Fe5Co4 intermetallic [I4/mmm, no. 139], Ge in dilute solid solution by DFT-r2SCAN → germanium heat of solution 0.15 eV, solution energy of Ge referenced to its chemical potential at saturation 0.20 eV, volume change per Ge solute atom 1.9 Å³
tantalum niobium telluride TaNb2Te6 [C2/m, no. 12] by r²SCAN+D4 → formation energy -0.5 eV per atom
trilithium tantalate [P2/c, no. 13] by DD-r²SCANH with spin-orbit coupling → calculated band gap Eg 7.6 eV; vs lab value: Li3TaO4 (alloy, Fm-3m): band gap 4.65 eV
CrCd4Zn3Sn8Sb16 [I-4] by r²SCAN+rVV10 → V/N 33 Å3/atom